Calculations on an ultrathin sheet of GeSb2Te4 (GST124) (+4% uniaxial strain along a shortest lattice vector) with hybrid DFT (HSE06) (remark: doubtful: the step to a band edge, which was taken from another method's bands, may not hold here) yield a calculated band gap of 0.3 eV.
Calculations on ordered Mg0.5Cd0.25Zn0.25O (P4/mmm) (-0.5% biaxial strain in the (100) plane) with DFT-PBE yield a strain energy of 0.468 meV/atom and a direction-averaged in-plane stress σip (positive for tension) of -1.177 GPa.
Calculations on GaS (gallium(II) sulfide) (P6_3mc) with optB88-vdW (remark: doubtful) yield an electron effective mass m* of 0.19 m_e.
In the lab, AgCrO2 (R-3m) shows a volume of 11.90 Å³/atom (diffraction). Calculations on AgCrO2 (silver chromite) (C2/m) with SevenNet-l3i5 (machine-learned potential) (remark: doubtful) yield a volume per atom of 13 Å^3/atom.
Calculations on ordered As2Se0.5S0.5 (P3m1) with rev-vdW-DF2 yield a volume per atom of 21 Å^3/atom.
Experiment gives unstrained InGaZnO4 (R-3m) a band gap of 3.27 eV (powder, optical gap). Calculations on InGaZnO4 (IGZO) (R3m) (+2% uniaxial strain along [11-20]) with DFT-PBE yield a calculated band gap of 1.3 eV.
Calculations on an ultrathin sheet of vanadium tin sulfide (VSn3S8) (+1.5% biaxial strain in its plane) with DFT-PBE (remark: doubtful: the cells may be in different spin or electronic states, so their differences needn't come from the stated change) yield a vacuum work function of 6.3 eV.
With DFT-PBE, we obtain for YAl3N4 (Cmmm) (+3% biaxial strain in the (001) plane) a volume per atom of 11 Å^3/atom.
With DFT-PBEsol, we obtain for AgZn3SbO6 (R-3c) a direction-averaged hole mass mh (harmonic mean) of 1.959 m_e.
With DFT-PBEsol, we obtain for CdF2 (P42/mnm) (+1.2% biaxial strain in the (001) plane) (remark: doubtful) a direction-averaged hole mass mh (harmonic mean) of 2.360 m_e.
Experimentally, LiNbF6 (R-3) has a = 5.318, c = 13.586 Å (299 K, synchrotron powder XRD). With DFT-PBEsol, we obtain for LiNbF6 (R-3) a unit-cell parameter a of 5.513 angstrom, a cell parameter along the c axis of 13.59 angstrom, a density of 2.978 g/cm³ and a mean NN distance of 1.915 angstrom.
Calculations on zirconium tin sulfide (ZrSn4S10) (P-3m1) with GLLB-SC yield a calculated band gap of 2.0 eV.
Calculations on AlB3N4 (Imm2) (at 1.5 GPa) with PBE+D3(BJ) yield an electron effective mass m* of 0.57 m_e.
Calculations on sodium indium telluride (NaInTe2) (I4/mcm) with hybrid DFT (HSE06) yield a calculated band gap of 1.3 eV.
Calculations on ordered PbHf0.5Ti0.5O3 (P4mm) with DFT-PBEsol yield a formation energy per atom of -2.5 eV/atom.
Calculations on PbGe4STe4 (R3m) with DFT (r2SCAN) yield an electron effective mass m* of 0.24 m_e.